{"formula": "Pt", "xc": "DFT-LDA", "electronic density of states near the Fermi level (within about 0.2 eV) [states/eV per atom]": 1.719, "mean Fermi velocity ⟨vF⟩ [10⁵ m/s]": 4.478, "Voigt–Reuss–Hill shear modulus [GPa]": 71.20, "isotropic Young's modulus in the Voigt–Reuss–Hill (VRH) scheme [GPa]": 198.1, "elastic stiffness c11 [GPa]": 374.4, "elastic stiffness c12 [GPa]": 266.4, "experiment": "shear modulus = 61 GPa (fcc, commercial purity), Young's modulus = 167 GPa (thin rod), C11 = 347 GPa (cubic, single crystal, 298 K), C12 = 250.7 GPa (cubic, single crystal)"}
{"formula": "W2MoO9", "sg": "Cmmm", "case": "+1.5% uniaxial strain along [010]", "xc": "GGA-PBE", "E_strained − E_unstrained [meV/atom]": 3.359, "uniaxial stress σ (positive in tension) [GPa]": 4.935}
{"formula": "TiSn₃S₄Se₄", "sg": "Cm", "case": "+3% [100] uniaxial strain", "xc": "PET-OMAD-S (machine-learned potential)", "E_strained − E_unstrained [meV/atom]": 3.980, "uniaxial stress σ (positive in tension) [GPa]": 1.783}
{"formula": "Sr₃Ru₂CrO₉", "sg": "Cmcm", "xc": "r²SCAN", "theoretical band gap on the k-point mesh, which may exceed the true gap (0 if below 0.1 eV) [eV]": 0.00}
{"formula": "Cs₂Sr₂Cl₃Br₃", "sg": "P4̄m2", "xc": "MACE-MPA-0 (machine-learned potential)", "Voigt–Reuss–Hill shear modulus [GPa]": 9.05, "isotropic Young's modulus in the Voigt–Reuss–Hill (VRH) scheme [GPa]": 23.50, "elastic stiffness c11 [GPa]": 45.01, "elastic stiffness c12 [GPa]": 6.33, "elastic stiffness c13 [GPa]": 6.47, "elastic stiffness c33 [GPa]": 45.43}
{"formula": "Ca₂In₂O₅", "sg": "Ima2", "case": "(001) in-plane biaxial strain of +0.5%", "xc": "GGA-PBE", "remark": "doubtful", "hole effective mass (harmonic mean over directions) [mₑ]": 0.918}
{"formula": "WMoC", "sg": "Pnc2", "case": "+2% [100] uniaxial strain", "xc": "GGA-PBEsol", "cell volume per atom [Å3/atom]": 12.4}
{"formula": "BaFeMn₂O₆", "sg": "C2/m", "xc": "PBE+U", "largest on-site spin moment [Bohr magnetons]": 4.290}
{"formula": "Pt₅InAl", "sg": "P4/mmm", "xc": "PET-OMat-S (machine-learned potential)", "remark": "without LO-TO splitting", "top zone-centre optical mode [cm^-1]": 357}
{"formula": "ordered Hf₀.₅Ti₀.₅N", "sg": "Pmmn", "case": "(001) in-plane biaxial strain of -1%", "xc": "GGA-PBE", "lattice parameter a [Å]": 3.099, "lattice constant b [Å]": 4.375, "unit-cell edge length c [Å]": 6.277, "D_calc [g/cm^3]": 9.925, "nearest-neighbor distance averaged over all atoms [Å]": 2.159, "shortest N nearest-neighbour distance [Å]": 2.129}
{"formula": "Li₂NbBiO₆", "sg": "R3", "xc": "GGA-PBEsol", "theoretical lowest direct bandgap [eV]": 1.641}
{"formula": "Sb2Te3", "sg": "R-3m", "xc": "PBE+D3(BJ)", "bulk elastic modulus [GPa]": 41, "experiment": "bulk modulus = 40 GPa (equation of state with B' = 4.0)"}
{"formula": "RbCuTiN₂", "sg": "P4̄m2", "case": "[001] axis strained by +1.5%, remaining dimensions unchanged", "xc": "GGA-PBEsol", "theoretical bandgap energy [eV]": 0.76}
{"formula": "cubic perovskite KMnF3", "sg": "Pm-3m", "case": "+1% biaxial strain in the (001) plane", "xc": "GGA-PBEsol", "largest on-site spin moment [Bohr magnetons]": 4.372, "E_strained − E_unstrained [meV/atom]": 0.860, "mean in-plane stress (negative in compression) [GPa]": 1.295, "experiment": "unstrained KMnF3 (perovskite, Pm-3m): ordered moment = 5.1 μB (for Mn, neutron diffraction)"}
{"formula": "Sc₂O₃", "sg": "C2/m", "xc": "r²SCAN", "cell volume per atom [Å3/atom]": 12.0, "experiment": "Sc2O3 (Ia-3): volume = 11.92 Å³/atom (diffraction)"}
{"formula": "Li₂CdSnSi₂", "sg": "R3m", "case": "using the Li₂CdSnGe₂ cell parameters", "xc": "DFT-LDA", "electronic density of states near the Fermi level (within about 0.2 eV) [states/eV per atom]": 0.179}